As4BeCdSi2 [I-4]
functional: TASK
calculated band gap Eg: 1.94 eV

LaOS [Cmce]
functional: an optimally tuned hybrid with spin-orbit coupling
calculated band gap Eg: 3.06 eV
lab value: band gap = 2.56 eV (powder, diffuse reflectance)

GaS [R3m]
functional: G0W0 with spin-orbit coupling
calculated band gap Eg: 2.55 eV
lab value: GaS (3-layer polytype, R3m): band gap = 2.53 eV (nanostructure, optical)

copper cadmium aluminum telluride CuCdAlTe3 [C222_1]
functional: HSE06 hybrid DFT
calculated band gap Eg: 1.89 eV

C10N2SeF6 [P21]
functional: DD-r2SCANH with spin-orbit coupling
calculated band gap Eg: 3.70 eV

CaHIO [P6_3mc]
functional: HSE06+D3
calculated band gap Eg: 4.51 eV

LiGeSbTe3 [P3m1]
functional: DD-r2SCANH with spin-orbit coupling
calculated band gap Eg: 0.66 eV

sodium zinc sulfide Na4Zn3S5 [C2]
functional: HSE06 hybrid DFT
calculated band gap Eg: 2.98 eV

AsInSeZn [Pmn2_1]
functional: HSE06 hybrid DFT
calculated band gap Eg: 0.97 eV

intermetallic LiSrBi [Pnma]
functional: HSE06 hybrid DFT
calculated band gap Eg: 1.07 eV

GeScTe4 [P-1]
functional: r2SCAN+D4
calculated band gap Eg: 0.12 eV

H2O6P2RbV [Cmc2_1]
functional: r2SCAN+U
calculated band gap Eg: 1.28 eV

CrO2 [Pnma]
functional: HSE06 hybrid DFT
calculated band gap Eg: 0.76 eV

NaBa3Ti5Ta3O21 [Cmc21]
functional: HSE06 hybrid DFT
calculated band gap Eg: 3.86 eV

stannite CuZn2GaSe4 [I-42m]
functional: DD-r2SCANH with spin-orbit coupling
calculated band gap Eg: 1.91 eV

tetrafluorodiborane [P2_1/c]
functional: HSE06 hybrid DFT
calculated band gap Eg: 6.76 eV

cristobalite-like germanium(IV) selenide [I-42d]
functional: HSE06+D3
calculated band gap Eg: 2.18 eV
lab value: GeSe2 (amorphous): optical gap = 2.18 eV (298 K, Tauc gap)

lanthanum iridium selenide La5IrSe4 [I4/mmm]
functional: r2SCAN+rVV10
calculated band gap Eg: 0.00 eV

Ag4Ba4Si2Te9 [Pbam]
functional: HSE06 hybrid DFT
calculated band gap Eg: 0.97 eV

K4HgAs2 [R-3m]
functional: HSE06+D3
calculated band gap Eg: 1.51 eV

Cs2SiH6 [Fm-3m]
functional: DD-r2SCANH with spin-orbit coupling
calculated band gap Eg: 4.88 eV

Ca3Ge3O12Tm2 [Ia-3d]
functional: DD-RSH-CAM
remark: 4f levels left out
calculated band gap Eg: 7.15 eV

Pt3Au2 [R-3m]
functional: r2SCAN meta-GGA
calculated band gap Eg: 0.00 eV

BaIrIn4 [Pmma]
functional: rev-vdW-DF2
calculated band gap Eg: 0.00 eV